Computed values

Crystal & Space group & Case & Method & Remark & Result & measured \\
\hline
W$_8$V & I4/mmm & +1.8% shear strain between [100] and [001] & SevenNet-0 (machine-learned potential) & - & E$_{strained}$ − E$_{unstrained}$ 0.401 meV/atom; shearing stress 0.458 GPa & - \\
NiAs-type ZrTe & - & - & r2SCAN meta-GGA & doubtful & average v$_F$ 3.461 10⁵ m/s & - \\
SnCuAg$_2$ & Fm-3m & - & GGA-PBEsol & - & calculated band gap 0.00 eV & - \\
Mg$_5$CaSe$_6$ & C2/m & -0.8% biaxial strain in the (100) plane & r2SCAN meta-GGA & - & harmonic mean of the directional hole effective masses 0.423 m₀; E$_{strained}$ − E$_{unstrained}$ 1.220 meV/atom; direction-averaged in-plane stress σ$_{ip}$ (positive for tension) -1.118 GPa & - \\
C$_3$Se$_8$ & P-1 & at 1 GPa & rVV10 & - & effective mass of electrons 1.12 m₀ & - \\
HgCd$_2$S$_3$ & I4/mmm & - & r2SCAN meta-GGA & - & V/N 20.7 Å³ per atom & - \\
Nb$_2$FeO$_6$ & P4$_2$/mnm & - & r2SCAN meta-GGA & - & magnetic moment per atom 0.44 Bohr magnetons per atom & - \\
InTi$_2$Hf$_2$ & Pmmm & -2% biaxial strain in the (001) plane & PET-OMAD-S (machine-learned potential) & - & V/N 19.2 Å³ per atom & - \\
Be$_2$Si$_2$P$_3$Bi & C2 & - & SCAN+rVV10 & - & harmonic mean of the directional hole effective masses 0.310 m₀ & - \\
RhCo2Ni8 & C2/m & -1.6% biaxial strain in the (010) plane & GGA-PBEsol & - & magnetic moment per atom 0.84 Bohr magnetons per atom & - \\
Ta2GaC MAX phase & P63/mmc & -2% biaxial strain in the (0001) plane & r2SCAN meta-GGA & - & V/N 13.9 Å³ per atom & - \\
Ga$_7$Pt$_2$Sc & I4/mmm & +1.2% biaxial strain in the (110) plane & r2SCAN meta-GGA & - & V/N 17.5 Å³ per atom & - \\
Sn$_5$S$_2$Se$_4$Te$_4$ & P3m1 & - & rev-vdW-DF2 & - & V/N 27.6 Å³ per atom & - \\
RbCO & I4/mmm & - & r2SCAN meta-GGA & - & E$_{onset}$ (α = 10 μm⁻¹) 4.846 eV; optical reflectance for 589 nm light 7.897 %; n(589 nm) 1.782; k at 589 nm 0.000; n(193 nm) 2.123; k at 193 nm 0.755 & - \\
RbO$_3$I & R3m & - & GGA-PBEsol & - & V/N 17.9 Å³ per atom & RbO3I (Pm-3m): volume 18.47 Å³/atom (diffraction) \\
Mn$_2$Li$_{14}$O$_9$ & P-3 & +3% biaxial strain in the (0001) plane, other dimensions held & r2SCAN meta-GGA & - & largest local magnetic moment (spin contribution) 4.021 μB; E$_{strained}$ − E$_{unstrained}$ 9.200 meV/atom; direction-averaged in-plane stress σ$_{ip}$ (positive for tension) 4.919 GPa & - \\
La2Cu2Au3 & C2/m & at 2 GPa & GGA-PBEsol & - & DOS within ~0.2 eV of E$_F$ 0.597 states/eV per atom & - \\
Ga$_2$Cu$_3$Ag$_3$ & Pmmm & - & r2SCAN meta-GGA & - & DOS within ~0.2 eV of E$_F$ 0.291 states/eV per atom & - \\
In$_4$Au$_3$CuLa$_2$ & P-4m2 & - & r2SCAN meta-GGA & - & V/N 23.6 Å³ per atom & - \\
MoW$_3$Se$_6$Te$_2$ & Pmm2 & - & r2SCAN+D3(BJ) & - & E$_f$ -0.50 eV/atom & - \\
Bi$_2$SnCu & I-42d & - & PET-OMAD-S (machine-learned potential) & without LO-TO splitting & ω$_{max}$(Γ) 194 cm-1 & - \\
AlPd$_2$Sr$_2$ & Fdd2 & +2% biaxial strain in the (001) plane, other dimensions held & r2SCAN meta-GGA & - & mean nearest-neighbour (NN) spacing 2.823 Å; shortest Pd nearest-neighbour distance 2.581 Å; longest Pd–neighbour distance in the first coordination sphere 2.595 Å & - \\
Ga7P2As3Sb2 & Cm & - & r2SCAN meta-GGA & - & V/N 23.6 Å³ per atom & - \\
VP & I4$_1$md & - & r2SCAN meta-GGA & - & bulk modulus 186 GPa & - \\